DFT results

## AgGeTaO$_{5}$ (space group No. 15), neutral silver vacancy (V$_{Ag}$), 32-atom simulation cell
r2SCAN meta-GGA results
net spin moment of the cell: 1 μB
largest spin moment on one atom: 0.213 μB

## CaRuCuSi$_{2}$ (space group No. 119), (100) surface plane, thickness t = 6.0 Å
N12 results
density of states within about 0.2 eV of the Fermi level: 0.516 states/eV per atom

## K$_{3}$Sb$_{2}$ (space group No. 15)
PET-OMAD-S (machine-learned potential) results
lowest optical phonon at the zone centre (negative if imaginary): 36.14 cm⁻¹

## CaZn (space group No. 221)
optB86b-vdW results
density of states within about 0.2 eV of the Fermi level: 0.682 states/eV per atom
mean Fermi velocity: 6.120 10⁵ m/s

## Na$_{3}$LiWO$_{5}$ (space group No. 2), (001) surface plane, thickness t = 14.1 Å
DFT (PBEsol) results
surface energy: 0.52 J/m2

## MgNi$_{6}$AsP$_{3}$ (space group No. 38)
DFT (PBEsol) results
density of states within about 0.4 eV of the Fermi level: 0.529 states/eV per atom
energy of mixing from MgNi6As4 and MgNi6P4 in the P-6m2 structure: -3.937 meV/atom

## Li$_{2}$RhAl (space group No. 216)
LAK results
volume: 13.6 Å³/atom
measured: volume 13.57 Å³/atom (diffraction)

## trigonal AcBi2Li2Rb(11-20) (space group P-3m1), 4.9 Å thick film
r2SCAN meta-GGA results
electron affinity: 2.25 eV

## PbSnSe$_{2}$ (space group No. 166), selenium-site chlorine (Cl$_{Se}$) (next to 6 Pb), sublattice concentration 1/16
r2SCAN meta-GGA results
remark: doubtful
lattice constant c: 42.36 Å

## Y3NiIn2Ga3 (space group P31m), Al substituting for Ga, 1 in 9
DFT (PBEsol) results
substitution energy: -0.02 eV

## Mg5In6Ga (space group Immm), (001) surface, 13.5 Å film
N12 results
work function: 3.70 eV

## YSn$_{3}$, (111)-oriented slab, approx. thickness 11 Å, Pb instead of the outermost Sn
DFT (PBEsol) results
remark: doubtful
density of states within about 0.2 eV of the Fermi level: 0.612 states/eV per atom

## Rh$_{4}$Pd (space group No. 71), (001) surface plane, thickness t = 13.5 Å
r2SCAN+D3(BJ) results
work function: 4.78 eV

## SrYNi$_{2}$Ge$_{4}$ (space group No. 5)
optPBE-vdW results
density of states within about 0.4 eV of the Fermi level: 0.435 states/eV per atom

## MgPt$_{4}$Pd$_{4}$ (space group No. 139), (100) surface plane, thickness t = 8.3 Å
r2SCAN meta-GGA results
density of states within about 0.2 eV of the Fermi level: 1.448 states/eV per atom

## TiNi2CuAl2 (space group Amm2), (010) surface, 6.3 Å film
HSE06 hybrid DFT results
remark: doubtful: it includes the strain energy of another functional's geometry
surface energy: 1.57 J/m2

## CaHf4S8 (space group R-3m), W substituting for Hf (site 1 of 2), 1 in 8
r2SCAN meta-GGA results
remark: doubtful
substitution energy: 3.83 eV

## Sc$_{6}$InAlN$_{8}$ (space group No. 111), neutral scandium vacancy (V$_{Sc}$) (site 3 of 3), 32 atoms per supercell, pure elements as reference
r2SCAN meta-GGA results
defect formation energy: 11.18 eV

## La$_{2}$Pd$_{4}$InAl$_{3}$ (space group No. 21), neutral indium-on-lanthanum antisite (In$_{La}$), 30-atom simulation cell
HSE06 hybrid DFT results
density of states within about 0.4 eV of the Fermi level: 0.469 states/eV per atom

## KCdSbCl6 (space group P312), (11-20) surface, 10.3 Å film
DFT (PBEsol) results
electron affinity: 3.73 eV

## BaSrCuGe, (11-20)-oriented slab, ca. 9 Å thick, in the ordered crystal's own setting, outermost Ba sites occupied by Li
DFT (PBEsol) results
mean distance to the nearest neighbour: 2.655 Å
height between the outermost atoms: 6.530 Å
distance from a replaced site to the nearest atom of the rest of the film: 2.613 Å

## Co$_{2}$PtNi$_{8}$ (space group No. 12), (100) surface plane, thickness t = 6.1 Å
EAM (force field) results
surface energy: 2.23 J/m2

## Y$_{8}$CuTe$_{4}$Se$_{3}$ (space group No. 166), neutral tellurium vacancy (V$_{Te}$) (site 2 of 2), 32 atoms per supercell, pure elements as reference
r2SCAN meta-GGA results
defect formation energy: 3.85 eV

## Si8C7Ge (space group Pmm2), N substituting for C (site 2 of 5), 1 in 14
r2SCAN meta-GGA results
density of states within about 0.4 eV of the Fermi level: 0.097 states/eV per atom

## AuCuIn4 (space group P4/mmm), neutral Cu vacancy, 24-atom cell, from the pure elements
r2SCAN meta-GGA results
remark: doubtful
defect formation energy: 0.60 eV

## Ti2Ru3Sb2 (space group R3m), (11-20) surface, 4.4 Å film
r2SCAN meta-GGA results
ionization energy: 4.25 eV

## TiAl2 (space group I41/amd), (001) surface, 12.1 Å film
WC results
remark: doubtful: it includes the strain energy of another functional's geometry
surface energy: 1.75 J/m2

## Rb$_{2}$TcBr$_{2}$I$_{4}$ (space group No. 12), (001) surface plane, thickness t = 18.9 Å
r2SCAN+SOC results
remark: doubtful: it includes the strain energy of another functional's geometry
surface energy: 0.08 J/m2

## TiV$_{5}$Pd$_{3}$ (space group No. 42)
r2SCAN meta-GGA results
mean distance from V to its 14 nearest neighbours: 2.815 Å

## Na$_{2}$NiPbO$_{4}$ (space group No. 10), neutral lead-on-nickel antisite (Pb$_{Ni}$), 32-atom simulation cell
r2SCAN meta-GGA results
mean outward shift of the defect site's first shell of neighbours: 0.267 Å
largest shift of a host atom: 0.271 Å

## MgPtNiAl (space group F-43m)
DFT-LDA results
calculated band gap: 0.00 eV

## GeSiO$_{4}$ (space group No. 113), (001) surface plane, thickness t = 11.2 Å
DFT-LDA results
electron affinity: 5.62 eV